First-principles data

Q: What does r2SCAN+SOC give for a Nb_{Ta} center in D022 tantalum trialuminide (1 in 9)?
A: The substitution energy is -0.48 eV.

Task: estimate the PBEsol result for an α-uranic oxide(101̄0) slab (P3̄m1, #164) (9.8 Å film).
Answer: EA 5.65 eV

Q: What does r2SCAN give for SrPt₂In₂ (C2/m, #12)?
A: The shortest interatomic distance is 2.722 angstrom.

Task: estimate the PET-OMAD-S+D3(BJ) (machine-learned potential) result for a nanosheet of ZrSn₄S₁₀ (C2/m, #12) (2 layers).
Answer: cleaving energy 0.54 J/m^2

Task: estimate the r2SCAN result for a neutral Nᵢ center in Y₂ScZr₃N₆ (C2/m, #12) (36-atom cell, from the pure elements).
Answer: defect formation energy 2.62 eV

Task: estimate the r2SCAN+D3(BJ)-ATM result for LiLuTe₂ (P3̄m1, #164).
Answer: CBM effective mass 0.47 m₀

Task: estimate the HSE06 result for a MgCdSTe(112̄0) slab (R3m, #160) (4.3 Å film).
Answer: calculated bandgap energy 3.42 eV

Task: estimate the HSE06 result for NbVAu₁₀ (C2/m, #12) (remark: not the ground state).
Answer: magnetic moment 0.07 Bohr magnetons per atom

Q: What does r2SCAN+SOC give for a V₄Mo₅(110) slab (I4/mmm, #139) (19.4 Å film)?
A: The workfunction is 4.66 eV.

Q: What does r2SCAN give for a neutral Ge_{S} center (4-fold site) in germanium(II) sulfide (Amm2, #38) (24-atom cell, Ge-rich) (remark: doubtful: it includes the strain energy of another functional's geometry)?
A: The defect formation energy is 1.90 eV.

Q: What does PBEsol give for Fe substituting for Cu (site 1 of 6) in Co2NiCu3 (P3m1) (5.56% Fe) (remark: doubtful: the cells may be in different spin or electronic states, so their differences needn't come from the stated change)?
A: The spin polarization P close to the Fermi level is -52.67 % and the total spin moment ms of the cell is 24.02 μ_B.

Task: estimate the PBEsol result for TaRuRhGa (I4̄m2, #119) (remark: without LO-TO splitting).
Answer: maximum zone-center phonon frequency (no LO-TO splitting) 226 1/cm

Task: estimate the HSE06 result for Ti₂VFe (P4/mmm, #123) (remark: doubtful: it includes the strain energy of another functional's geometry).
Answer: formation energy 0.09 eV per atom

Task: estimate the r2SCAN result for the (11-20) surface of Pb4SnS4Te (R3m) (8.5 Å film) (remark: doubtful: the cells may differ in a second way, such as a distortion that only some of them made, so their differences needn't come from the stated change).
Answer: E_surf 0.23 J/m^2

Task: estimate the rev-vdW-DF2 result for an As_{In} center in CsCl-type PdIn (1 in 16).
Answer: mean density of states in a window of roughly ±0.4 eV centred on EF 0.351 states/eV per atom

Q: What does SCAN+rVV10 give for CsLiCdO2 (P-1) (remark: doubtful: it includes the strain energy of another functional's geometry)?
A: The formation energy is -1.55 eV per atom.

Task: estimate the HSE06 result for a MnFeAl₂(110) slab (Cmcm, #63) (8.1 Å film) (remark: doubtful).
Answer: workfunction 4.59 eV

Q: What does HSE06 give for a Zr_{Ti} center in a sheet of titanium(II) chloride (1 in 12)?
A: The VBM depth below vacuum is 4.50 eV.

Task: estimate the MACE-MPA-0 (machine-learned potential) result for a neutral Co vacancy in ScCoPdAl (F-43m) (32-atom cell, from the pure elements).
Answer: defect formation energy 0.50 eV

Q: What does BLYP give for a MoCo₂Pt(100) slab (I4̄m2, #119) (3.7 Å film)?
A: The mean density of states in a window of roughly ±0.2 eV centred on EF is 1.622 states/eV per atom, the spin polarization P close to the Fermi level is -38.03 % and the highest spin moment of any atom is 1.580 μ_B.

Q: What does vdW-DF2 give for Li₂PdBr₆ (P3̄1m, #162)?
A: The VRH shear modulus G is 4.59 GPa, the modulus of elasticity (Hill average) is 12.50 GPa, the elastic constant C11 is 36.78 GPa, the elastic constant C12 is 10.63 GPa and the elastic constant C13 is 6.43 GPa.

Task: estimate the r2SCAN result for NaLa₂TlSeS₃ (Pm, #6).
Answer: cell volume per atom 28.6 A^3/atom

Task: estimate the HSE06 result for a (110)-oriented slab of MgAgBi (about 12 Å thick, with Au for the outermost Ag).
Answer: calculated bandgap energy 0.00 eV

Task: estimate the LAK result for a neutral Mo vacancy (site 3 of 3) in Nb3Mo9Al4 (P-4m2) (32-atom cell).
Answer: mean density of states in a window of roughly ±0.4 eV centred on EF 0.600 states/eV per atom

Q: What does r2SCAN+D3(BJ) give for Zr₂Pt₂S₆TeSe (Cm, #8)?
A: The ΔE_mix vs. P3m1 ZrPtS₃Te and P3m1 ZrPtS₃Se is -1.136 meV atom⁻¹.

Task: estimate the PBEsol result for ZrTiNb₂N₄ (P3m1, #156).
Answer: mean density of states in a window of roughly ±0.2 eV centred on EF 0.363 states/eV per atom, VRH shear modulus G 161.1 GPa, modulus of elasticity (Hill average) 411.0 GPa, elastic constant C11 551.6 GPa, elastic constant C12 182.2 GPa and elastic constant C13 169.5 GPa

Q: What does LDA give for a neutral Vac_{Pd} center (13-fold site) in Pd₅Al₂ (P1̄, #2) (28-atom cell, Al-rich) (remark: doubtful: it includes the strain energy of another functional's geometry)?
A: The defect formation energy is 1.08 eV.

Task: estimate the r2SCAN+D3(BJ) result for an O_{Cl} center (site 3 of 3) in TiN₃Cl₃ (P1̄, #2) (8.33% O).
Answer: unit cell dimension a 5.669 angstrom, unit cell dimension b 6.847 angstrom, c 7.484 angstrom, average distance from the dopant site to its nearest neighbor 1.799 angstrom and lattice volume change on a per-atom basis 1.057 %

Task: estimate the r2SCAN result for Cs₂LaBiSe₄ (P2/m, #10).
Answer: CBM effective mass 0.35 m₀

Task: estimate the PBEsol result for SrCaCu₂As₂ (P3̄m1, #164).
Answer: mean density of states in a window of roughly ±0.2 eV centred on EF 0.125 states/eV per atom, VRH shear modulus G 46.59 GPa, modulus of elasticity (Hill average) 113.8 GPa, elastic constant C11 166.3 GPa, elastic constant C12 44.09 GPa and elastic constant C13 34.91 GPa

Task: estimate the rVV10 result for UAsS (P4/nmm, #129).
Answer: magnetic moment 0.84 Bohr magnetons per atom
As measured, it has a saturation moment per atom of 0.39 μB (4.2 K, spontaneous moment from easy-axis magnetisation).

Q: What does PBEsol give for a Ti₃Mo₂Pt(010) slab (Cmmm, #65) (13.2 Å film)?
A: The mean density of states in a window of roughly ±0.2 eV centred on EF is 1.062 states/eV per atom.